First-principles data

At the GGA-PBEsol level, cubic LaAlO3 in #221 (-3% strain applied along the [110] axis) shows a theoretical minimum direct band gap of 3.196 eV. In experiments on unstrained LaAlO3 (perovskite, R-3c), the band gap is 5.6 eV.
According to WC, LiScRu2O6 in I-42m has a theoretical energy gap of 0.00 eV.
At the GGA-PBEsol level, Br12 Pt1 Rb4 Ti1 in #164 (under biaxial strain of +0.8% in the (0001) plane) (remark: doubtful) shows a hole conductivity effective mass (directional harmonic mean) of 1.310 m0.
At the WC level, La2CoCuSb4 in P-4m2 shows a magnetic moment per atom of 0.13 μB per atom.
According to GGA-PBEsol, Al2 La1 O6 Ti1 in #121 has a ρ_calc of 5.617 g/cc, an average nearest-neighbor distance of 1.969 angstrom, an a of 5.156 angstrom, a c-axis lattice parameter of 7.487 angstrom and an average nearest-neighbor distance at the 4-coordinate Ti site of 2.111 angstrom.
At the r²SCAN level, Zr3NbC4 in R-3m (-2% biaxial strain in the (0001) plane) shows an a of 3.221 angstrom, a c-axis lattice parameter of 32.62 angstrom, a ρ_calc of 7.050 g/cc, an average nearest-neighbor distance of 2.288 angstrom, a min. C–1NN distance of 2.251 angstrom and a maximum first-shell C–neighbour separation r_max of 2.335 angstrom.
According to GGA-PBEsol, C3 N4 Zr7 in #12 (under biaxial strain of -0.8% in the (001) plane) has a D(E) averaged from about 0.4 eV below to about 0.4 eV above EF of 0.266 states/eV per atom.
At the PET-OMat-S (machine-learned potential) level, Al1 Ni2 Ru1 in #225 shows a ΔHf of -0.16 eV/atom.
According to optB88-vdW, ScInSi2O7 in C2 (at 6 GPa) has a conduction-band effective mass of 0.54 m0.
According to LDA, BC2N in Pmm2 (+3% uniaxial strain along [010]) has a cell volume per atom of 5.9 Å³ per atom.
According to GGA-PBE, Al2 Ga1 in #139 (external pressure of 4 GPa) has a lowest zone-center optical phonon frequency (negative if imaginary) of 98.81 cm⁻¹.
According to GGA-PBE, Cr1 Hf1 N2 in #123 has a D(E) averaged from about 0.2 eV below to about 0.2 eV above EF of 0.350 states/eV per atom, a mean carrier speed at the Fermi energy of 5.737 10⁵ m/s, an electron spin polarization in an energy window around EF of 23.07 % and a largest atomic spin magnetic moment of 2.741 μB.
At the revTPSS level, Zr2CSn MAX phase in #194 shows a D(E) averaged from about 0.2 eV below to about 0.2 eV above EF of 0.398 states/eV per atom.
At the GGA-PBE level, Mo1 Nb1 Te3 in #11 (using the NbMoSe3 cell parameters) shows a theoretical energy gap of 0.00 eV.
According to WC, Ca2 Ga1 Sn1 in #38 has a D(E) averaged from about 0.2 eV below to about 0.2 eV above EF of 0.321 states/eV per atom and a mean carrier speed at the Fermi energy of 4.359 10⁵ m/s.
At the r²SCAN level, O4 Si1 Sn1 in #65 shows a static dielectric constant κ of 12.5.
At the GW (G0W0 from PBE) level, CsPbCl2Br perovskite in #123 (-2% strain applied along the [100] axis) shows a theoretical minimum direct band gap of 2.562 eV. In the lab, unstrained CsPbCl2Br (alloy, Pnma) shows a band gap of 2.88 eV.
At the SevenNet-l3i5 (machine-learned potential) level, Nb1 O4 Ta1 in #65 shows a cell volume per atom of 12.2 Å³ per atom.
According to HSE06@PBE, As2 Mg1 Si1 in #33 has a theoretical minimum direct band gap of 2.212 eV. As measured, As2 Mg1 Si1 (I-42d) has an optical gap of 1.83 eV (at an unstated temperature).
According to MS2, Mo1 Se3 Ta1 Te1 in #156 (remark: doubtful: it includes the strain energy of another functional's geometry) has a ΔHf of -0.59 eV/atom.
At the revPBE level, HfZrO4 in I41/a shows a cell volume per atom of 11.7 Å³ per atom.
According to GGA-PBEsol, ZrMoN2 in P-3m1 (+2% uniaxial strain along [1-100]) has a theoretical energy gap of 0.00 eV.
According to SevenNet-0 (machine-learned potential), Mg3 S4 Zn1 in #65 has a ΔHf of -1.18 eV/atom.
According to GFN1-xTB (tight binding), Al1 In4 P5 in #160 has a stiffness matrix element C44 of 23.74 GPa.
At the GGA-PBE level, Cr1 Cu1 Hf1 Se4 in #10 (remark: doubtful: it includes the strain energy of another functional's geometry) shows a ΔHf of -0.73 eV/atom.
According to GGA-PBEsol, Al6S7 in P21/m (at 6 GPa) has a cell volume per atom of 16.3 Å³ per atom.
According to r2SCAN+rVV10, NiAgCuAl in F-43m has a D(E) averaged from about 0.2 eV below to about 0.2 eV above EF of 0.422 states/eV per atom and a mean carrier speed at the Fermi energy of 8.185 10⁵ m/s.
At the GGA-PBE level, Nb4TaN5 in P-6m2 (-1% uniaxial strain along [0001]) shows a D(E) averaged from about 0.2 eV below to about 0.2 eV above EF of 0.106 states/eV per atom.
At the GGA-PBEsol level, BaFe2PAs in I4mm (-3% biaxial strain in the (110) plane) shows a D(E) averaged from about 0.2 eV below to about 0.2 eV above EF of 0.547 states/eV per atom, a strain energy per atom of 21.19 meV/atom and a mean in-plane stress (negative in compression) of -6.599 GPa.
According to MACE-MPA-0 (machine-learned potential), O9 Si3 Y2 in #193 has a bulk modulus of 123 GPa.
At the PET-OMAD-S (machine-learned potential) level, Hg1 Li4 Na2 Pb1 in #123 (under biaxial strain of -0.8% in the (001) plane) shows a strain energy per atom of 0.289 meV/atom and a mean in-plane stress (negative in compression) of -0.274 GPa.
According to GGA-PBEsol, I1 Mg1 Sc1 Se2 in #10 has a ΔHf of -1.13 eV/atom.